Calculated properties

AsGaHNa (space group P3m1)
functional: GW (G0W0 from PBE)
computed band gap: 2.0 eV

HfN2OTi (space group I4mm), +1.6% biaxial strain in the (110) plane
functional: HSE12
computed band gap: 2.5 eV

Ac4SSe3Te2 (space group Cm)
functional: rMGGAC
computed band gap: 2.7 eV

GaInN4Sc2 (space group Amm2), -3.6% uniaxial strain along [100], other dimensions held
functional: GLLB-SC
computed band gap: 2.8 eV

thortveitite-type indium disilicate, -2% uniaxial strain along [001]
functional: HSE06 hybrid DFT
computed band gap: 4.7 eV

As2In5N2P (space group R3m)
functional: HSE06 hybrid DFT
computed band gap: 0.0 eV

MgO6SrTi2 (space group Fm-3m)
functional: GGA-PBEsol
computed band gap: 1.9 eV

Se3Ta2 (space group P2_1/m), +1.2% biaxial strain in the (100) plane
functional: HSE12s+SOC
computed band gap: 0.0 eV

aluminum antimonide, +0.8% biaxial strain in the (110) plane
functional: HSE06 hybrid DFT
computed band gap: 1.7 eV
expt.: unstrained AlSb (F-43m): band gap 1.6 eV

barium metatantalate (space group P-31m), +1.6% biaxial strain in the (0001) plane
functional: BLYP
computed band gap: 3.9 eV
expt.: unstrained BaTa2O6 (orthorhombic): band gap 4.1 eV

AlBF8Mg (space group Cm)
functional: DD-RSH-CAM
computed band gap: 15.0 eV

ZrInAl2 (space group P4/mmm)
functional: HSE06 hybrid DFT
computed band gap: 0.0 eV

AcLaS2Se2Tl2 (space group P2/m)
functional: GGA-PBEsol
computed band gap: 1.7 eV

CuMgSi (space group P4/nmm)
functional: HSE06 hybrid DFT
computed band gap: 0.0 eV

Cu4P (space group I4/m), on the lattice of Cu4As
functional: HSE12
computed band gap: 0.0 eV

MoN6Ta5 (space group Imm2)
functional: LAK
computed band gap: 0.0 eV

Cd3HgSe4 (space group P-43m)
functional: r2SCAN meta-GGA
computed band gap: 0.6 eV

BaCa4Mg (space group P4/mmm)
functional: HSE03
computed band gap: 0.0 eV

CaGa2N4Si (space group I-42m)
functional: HSE03
computed band gap: 2.9 eV

Cu4RuTi (space group F-43m), on the lattice of TiAgCu4
functional: GGA-PBEsol
computed band gap: 0.0 eV

barium aluminum niobate (space group Fm-3m)
functional: HSE06 hybrid DFT
computed band gap: 4.6 eV

Sb3GaSe4Te2 (space group Cm)
functional: HISS+SOC
computed band gap: 0.8 eV

LaTiPt2Zn (space group I-4m2), +2.25% biaxial strain in the (100) plane, other dimensions held
functional: HSE06 hybrid DFT
computed band gap: 0.0 eV

LaS3Zn2 (space group P-3m1)
functional: WC
computed band gap: 0.0 eV

Al2Co3Cu (space group P4mm)
functional: HSE06 hybrid DFT
remark: doubtful: it relaxed to a cell whose proportions differ from the given one's by over 8%
computed band gap: 0.0 eV

Cl2FPb (space group I4/mmm)
functional: HISS
computed band gap: 1.9 eV

AgAuSn8 (space group C222), -1% biaxial strain in the (100) plane
functional: HSE06 hybrid DFT
computed band gap: 0.0 eV

HfO6TiZr (space group P3m1)
functional: DFT-LDA
computed band gap: 2.2 eV

rhombohedral KNbO3 (space group R3m)
functional: DD-RSH-CAM
computed band gap: 4.7 eV

CaCd2Ga2N4 (space group Cm)
functional: DD-PBE0+SOC
computed band gap: 1.0 eV

Ga3Al2NSb4 (space group R3m)
functional: DFT-LDA
computed band gap: 0.0 eV

CoNb2Ni3 (space group R-3m)
functional: WC
computed band gap: 0.0 eV